When rhombohedral Mn<sub>3</sub>FeSi<sub>4</sub> [R3] (+3% shear deformation between [1-100] and [0001]) is calculated with GGA-PBEsol, the magnetic moment is 0.33 Bohr magnetons per atom.

When cubic KNaVF<sub>6</sub> [F-43m] (ε<sub>biax</sub> = +2% in the (001) plane) is calculated with rSCAN, the magnetic moment is 0.11 Bohr magnetons per atom.

When VCuI2F [P2/m] (on the lattice of VCuBr2F) is calculated with GGA-PBEsol, the magnetic moment is 0.00 Bohr magnetons per atom.

When tetragonal CrWFe<sub>2</sub>Ga<sub>4</sub>Ge<sub>4</sub> [I-42m] is calculated with GGA-PBE, the magnetic moment is 0.42 Bohr magnetons per atom.

We ran GGA-PBE on tetragonal NaFeAs (sodium iron arsenide) [P4/nmm] (ε<sub>biax</sub> = -1% in the (001) plane) and found that its magnetic moment is 0.00 Bohr magnetons per atom.

When RuCo [R-3m] is calculated with GGA-PBEsol (remark: doubtful), the magnetic moment is 0.66 Bohr magnetons per atom.

We ran PBE+U on cubic InFeO<sub>3</sub> [Pm-3m] (at the lattice parameters of LaFeO<sub>3</sub>) and found that its magnetic moment is 0.89 Bohr magnetons per atom.

We ran r²SCAN+rVV10 on monoclinic Co<sub>7</sub>AuIn<sub>4</sub> [P2/m] and found that its magnetic moment is 0.84 Bohr magnetons per atom.

We ran GGA-PBE on trigonal Co<sub>5</sub>Ag<sub>6</sub>Cu [P3m1] ((10-10)-plane biaxial strain: -3.6%, cell clamped out of plane) and found that its magnetic moment is 0.71 Bohr magnetons per atom.

We ran GGA-PBEsol on tetragonal MnFePtCo [P4mm] (ε<sub>biax</sub> = +2.4% in the (100) plane) (remark: doubtful) and found that its magnetic moment is 0.00 Bohr magnetons per atom.

When rhombohedral NiBr<sub>2</sub> (nickel(II) bromide) [R-3m] (pressure: 3 GPa) is calculated with rev-vdW-DF2, the magnetic moment is 0.67 Bohr magnetons per atom.

When CsCl-type CoSi [Pm-3m] (on the lattice of CoAl) is calculated with DFT-LDA, the magnetic moment is 0.18 Bohr magnetons per atom.

We ran GGA-PBE on cubic Mn<sub>3</sub>AlC [Pm-3m] and found that its magnetic moment is 0.82 Bohr magnetons per atom. Experiment gives it a saturation moment per atom of 0.756 μB.

We ran GGA-PBE on Co2Pd4Ge2Si [Pm] (on the lattice of Pt2Pd4Ge2Si) and found that its magnetic moment is 0.21 Bohr magnetons per atom.

When cubic HfCo<sub>2</sub> [Fd-3m] (ε<sub>biax</sub> = -1% in the (001) plane) is calculated with GGA-PBEsol (remark: doubtful), the magnetic moment is 0.16 Bohr magnetons per atom.

When Heusler TbAu₂In is calculated with DFT-LDA, the magnetic moment is 1.48 Bohr magnetons per atom.

When hexagonal MnBi (manganese bismuth) [P6<sub>3</sub>/mmc] (ε<sub>biax</sub> = -0.75% in the (11-20) plane) is calculated with DFT-LDA, the magnetic moment is 1.51 Bohr magnetons per atom. Measurements on MnBi (P63/mmc) find a net moment of 2.05 μB/atom (at 5 K, by magnetometry, on a single crystal).

We ran GGA-PBE on VS2 [Pa-3] and found that its magnetic moment is 1.00 Bohr magnetons per atom.

We ran rSCAN on hexagonal MnSe (manganese selenide) [P6<sub>3</sub>/mmc] (remark: not the ground state) and found that its magnetic moment is 2.22 Bohr magnetons per atom.

We ran AM05 on Ni [Fm-3m] and found that its magnetic moment is 0.63 Bohr magnetons per atom. In experiments on it, the saturation moment per atom is 0.616 μB (extrapolated to 0 K).

When cubic Cr<sub>3</sub>Pb [Pm-3n] (at the lattice parameters of Cr<sub>3</sub>Ga) is calculated with LAK, the magnetic moment is 0.00 Bohr magnetons per atom.

When MnS [Cmc21] (+0.75% uniaxial strain along [100]) is calculated with GGA-PBEsol, the magnetic moment is 0.00 Bohr magnetons per atom.

We ran optB88-vdW on TiCrB3 [Cmcm] (on the lattice of TiMoB3) and found that its magnetic moment is 0.24 Bohr magnetons per atom.

We ran GGA-PBE on trigonal CoGe<sub>2</sub> (cobalt digermanide) [P-3m1] and found that its magnetic moment is 0.13 Bohr magnetons per atom.

When trigonal Fe<sub>3</sub>Co<sub>4</sub>Ni<sub>2</sub>Sn<sub>3</sub> [P-3m1] is calculated with DFT-LDA, the magnetic moment is 1.11 Bohr magnetons per atom.

We ran GGA-PBEsol on cubic PrN (praseodymium nitride) [Fm-3m] and found that its magnetic moment is 0.92 Bohr magnetons per atom.

We ran GGA-PBE on monoclinic Co<sub>6</sub>BP [C2] and found that its magnetic moment is 0.79 Bohr magnetons per atom.

We ran HSE on rhombohedral CoHfO<sub>3</sub> [R-3] and found that its magnetic moment is 0.60 Bohr magnetons per atom.

When La2FeNiO6 [P21/c] is calculated with PBE+U, the magnetic moment is 0.60 Bohr magnetons per atom.

We ran r²SCAN on orthorhombic FeSbO<sub>4</sub> (iron antimonate) [F222] (ε<sub>biax</sub> = +1.6% in the (100) plane) and found that its magnetic moment is 0.00 Bohr magnetons per atom.

When monoclinic Mn<sub>5</sub>SbFe<sub>2</sub>O<sub>12</sub> [Cm] is calculated with PBE+U, the magnetic moment is 0.30 Bohr magnetons per atom.

We ran HSEsol on Mn2PI [P-6m2] (remark: not the ground state) and found that its magnetic moment is 2.41 Bohr magnetons per atom.